Computed values

Task: estimate the HSE result for Zn2BeO3 (Cmc21).
Answer: computed energy band gap 3.9 eV

Q: What does r²SCAN give for Mg2Au(211) (I4/mcm)?
A: The work function is 3.9 eV.

Q: What does r²SCAN+rVV10 give for CaSb2 (C2/m)?
A: The formation energy per atom is -0.6 eV atom⁻¹.

Task: estimate the r²SCAN+rVV10 result for the (10-10) surface of hcp Tm (P63/mmc).
Answer: surface energy 1.3 J/m²

Q: What does HSE give for Mg14CdZnO16 (I4/mmm)?
A: The formation energy per atom is -2.6 eV atom⁻¹.

Q: What does Boltzmann equation in r²SCAN, with Sb's mass set to 50.9 give for wurtzite-derived Mg2SbN3 (Cmc21) (temperature: 300, mass of: Sb, mass: 50.9)?
A: The r2SCAN Boltzmann-transport lattice thermal conductivity κ_lat at 300 K, averaged over x, y and z, with the mass of one element artificially changed is 55.48 W/(m K), the r2SCAN Boltzmann-transport lattice thermal conductivity κ_l along the best-conducting direction at 300 K after mass substitution on one element is 64.06 W/(m K), the smallest principal component of the lattice thermal conductivity tensor at 300 K from the Boltzmann transport equation with r²SCAN and a modified mass for one element is 49.41 W/(m K), the ratio of maximum to minimum directional lattice thermal conductivity at 300 K from the Boltzmann transport equation with r2SCAN and an altered atomic mass for one element is 1.30, the direction-averaged κ_L at 300 K without isotope scattering (r2SCAN phonon BTE, modified atomic mass for one element) is 58.39 W/(m K) and the r²SCAN BTE mode-averaged phonon linewidth normalized by frequency at 300 K with mass substitution on one element is 0.44 %.

Q: What does r²SCANh give for Ba2Nb2TeO10 (Pbca) (remark: without LO-TO splitting)?
A: The maximum zone-center phonon frequency (no LO-TO splitting) is 900 cm-1.

Task: estimate the r²SCAN+rVV10 result for the (122) surface of Mg4Te3S (Pmm2).
Answer: surface energy 0.5 J/m²

Q: What does r²SCAN give for MnPd4Au3 (I4/mmm)?
A: The volumetric mass density is 14.04 g/cm^3, the decomposition energy (negative if stable) is 6 meV/atom, the cohesive energy per atom is 4.00 eV atom⁻¹ and the density of states at the Fermi energy is 0.37 per eV per atom.

Task: estimate the r²SCAN result for MgIn2N2 (R-3m).
Answer: largest principal value of the r2SCAN BTE lattice thermal conductivity tensor at 300 K 9.87 W/(m K)

Q: What does vdW-DF3-opt2 give for BaZn2O3 (Immm)?
A: The volumetric mass density is 6.56 g/cm^3 and the decomposition energy (negative if stable) is 17 meV/atom.

Q: What does r²SCAN+rVV10 give for Ag2CdSiSe3S (Cm)?
A: The cell volume per atom is 24 Å^3/atom.

Q: What does HSE give for C-type gallium metaphosphate (Cc)?
A: The computed direct gap E_g^dir is 7.29 eV and the computed SOC-corrected band gap is 7.29 eV.

Q: What does phonons at Γ and the response to a field (r²SCAN) give for CuBe2GaSe4 (I-42m)?
A: The relative permittivity ε_r (static, AMSET input) is 9.2 and the ħω_po is 44 meV.

As measured, TlCrO3 (Pnma) has an ordered moment of 2.46 μB (for Cr, at 1.5 K, by neutron diffraction, on a polycrystal).
Q: What does r²SCAN+U+rVV10 give for perovskite TlCrO3?
A: The highest magnetic moment on any atom is 2.40 μB, the magnetization is 0.00 T and the energy by which FM order is favored over the best competing order is -23 meV per magnetic atom.

Task: estimate the r²SCAN result for Cu3AsSe3S (Cm).
Answer: volumetric mass density 5.40 g/cm^3, decomposition energy (negative if stable) 13 meV/atom, cohesive energy per atom 3.35 eV atom⁻¹ and density of states at the Fermi energy 0.20 per eV per atom

Task: estimate the DD-r²SCANH with spin-orbit coupling result for GaSiO3 (P-31m).
Answer: DD-r²SCANH direct–fundamental gap difference E_g,dir − E_g 0.00 eV

Experimentally, CaZnF4 (I41/a) has a volume of 13.00 Å³/atom (diffraction).
Q: What does r²SCAN give for CaZnF4 (I41/a)?
A: The cell volume per atom is 13 Å^3/atom.

Q: What does r²SCAN, with independent particles give for Ca3La2Sb3O14 (C2/m)?
A: The extinction coefficient κ of the film at a wavelength of 193 nm is 0.48, the index of refraction of the film at 193 nm is 2.33 and the absorber thickness for OD = 3 at λ = 193 nm is 216 nm.

Task: estimate the r²SCAN+rVV10 result for scandium monotelluride (P63/mmc).
Answer: formation energy per atom -1.3 eV atom⁻¹

Q: What does phonons alone in PBEsol, with the spins held in order, at 300 K give for D019 Fe3Ge (P63/mmc)?
A: The mean free path of conduction electrons at 300 K limited by lattice vibrations alone is 8.9 nm and the phonon contribution to the electrical resistivity at 300 K is 19.37 uOhm cm.

Task: estimate the r²SCAN, for the best-conducting or the mean polarisation result for Sc4GeTe3 (Cmmm) (remark: above a zero of ε1 at 1.04 eV that is too damped to count).
Answer: lowest plasmon energy (best-conducting or mean polarization) 16.46 eV

Task: estimate the r²SCAN result for MgPd6Cu2 (P42/mnm).
Answer: electrical resistivity at 300 K 9 uOhm cm

Q: What does Boltzmann equation in r²SCAN give for Ba2In2Se5 (Pbca)?
A: The coherence fraction κ_C/(κ_P + κ_C) at 300 K from r2SCAN BTE calculations is 25.66 % and the mean relative spectral width of the phonon modes at 300 K from Boltzmann transport theory at the r²SCAN level is 2.06 %.